We ran PBEsol on HfZr₃Sb₂As₂ (space group P3m1, trigonal) and found that its calculated band-gap energy is 0.00 eV.
When Fe₅Si (space group P3̄m1, trigonal) ((0001) plane strained biaxially by -0.5%) is calculated with LDA, the magnetization M is 1.42 μ_B/atom.
We ran HLE17 on HfZrS₃Se (space group Cm, monoclinic) (remark: doubtful) and found that its me* is 0.76 mₑ.
We ran GFN1-xTB (tight binding) on TiMo2S2Se4 (space group P3m1) (remark: doubtful: it relaxed to a cell whose proportions differ from the given one's by over 8%) and found that its mean atomic volume is 19.4 Å^3/atom.
We ran vdW-DF2 on MgCdPbHgSe₄ (space group I4̄, tetragonal) (pressure: 6 GPa) and found that its mean atomic volume is 30.0 Å^3/atom.
When InAlN₂ (space group P3m1, trigonal) is calculated with LDA, the mean atomic volume is 12.7 Å^3/atom.
We ran r²SCAN on TaNb₂TiCo₈ (space group P3m1, trigonal) (remark: doubtful) and found that its calculated band-gap energy is 0.00 eV.
We ran mBEEF on Ba2MgCdAs4 (space group I-4m2) and found that its mean atomic volume is 27.1 Å^3/atom.
We ran r²SCAN+D3(BJ) on C₁₂H₈AgN₅S₃ (space group C2, monoclinic) and found that its E_f is 0.14 eV per atom.
When Ti3Au3Zn3Al2Ga (space group P-1) is calculated with HSE06, the D(E) averaged from about 0.4 eV below to about 0.4 eV above EF is 0.445 states/eV per atom.
When Mo₄Te₇Se (space group Cm, monoclinic) is calculated with rev-vdW-DF2, the calculated Eg^dir is 0.884 eV.
We ran PBEsol on K₂MnGeF₆ (space group R3̄, rhombohedral) (↑↑ spin arrangement) and found that its a-axis length is 6.053 Å, its c-axis lattice parameter is 14.55 Å, its density is 3.451 g/cm³ and its average nearest-neighbor distance is 2.225 Å.
When TiGa7 (space group Fm-3m) (on the lattice of TiAl7) is calculated with HSEsol, the D(E) averaged from about 0.2 eV below to about 0.2 eV above EF is 0.434 states/eV per atom.
We ran PBEsol on RbPbBr₃ (space group R3̄c, rhombohedral) and found that its mean atomic volume is 38.2 Å^3/atom.
When FeCu3 (space group Cmcm) is calculated with PET-OMat-S (machine-learned potential) (remark: doubtful), the G_Hill is 43.53 GPa, the E_VRH is 118.3 GPa, the largest normal-mode wavenumber at the simulation cell's Brillouin-zone center is 260.8 1/cm, the νH is 0.359, the longitudinal wave velocity of the polycrystalline aggregate is 4.814 km s⁻¹ and the aggregate shear-wave velocity VS is 2.257 km s⁻¹.
When HgPb₃S₃Se (space group Pmmm, orthorhombic) is calculated with PBEsol, the mean atomic volume is 25.1 Å^3/atom.
We ran SCAN+rVV10 on IrRhZnGa (space group F4̄3m, cubic) and found that its D(E) averaged from about 0.2 eV below to about 0.2 eV above EF is 0.226 states/eV per atom and its mean carrier speed at the Fermi energy is 10.01 10⁵ m/s.
When Si₂H₇NS (space group Cc, monoclinic) is calculated with SCAN (remark: doubtful), the hole effective mass mh* harmonically averaged over directions is 1.845 mₑ.
When FeCo₂Pt₄Ni (space group P2/m, monoclinic) is calculated with r²SCAN, the calculated band-gap energy is 0.00 eV.
We ran HSE03 on GaAlPSb (space group P3m1, trigonal) and found that its calculated band-gap energy is 0.00 eV.
We ran HSE06 on Sc₂O₃ (space group C2/m, monoclinic) (shear strain of +2.4% between the [001] and [010] directions) and found that its calculated band-gap energy is 5.51 eV. Measurements on unstrained Sc2O3 (Ia-3) find a band gap of 6.0 eV (approximate).
We ran PBEsol on CaCu5-type LaNi₅ (shear strain of +1.12% between the [0001] and [112̄0] directions) and found that its calculated band-gap energy is 0.00 eV. When unstrained LaNi5 (P6/mmm) is measured, the band gap is 0 eV (a metal, no gap).
When Au₂CdSiS₃Se (space group Cm, monoclinic) is calculated with PBEsol, the me* is 0.64 mₑ.
When NbCo₃ (space group I4/mmm, tetragonal) (pressure: 6 GPa) is calculated with LDA, the D(E) averaged from about 0.2 eV below to about 0.2 eV above EF is 1.189 states/eV per atom, the mean carrier speed at the Fermi energy is 2.298 10⁵ m/s, the spin polarization ratio near the Fermi energy is -0.50 % and the maximum local spin moment is 0.610 μ_B.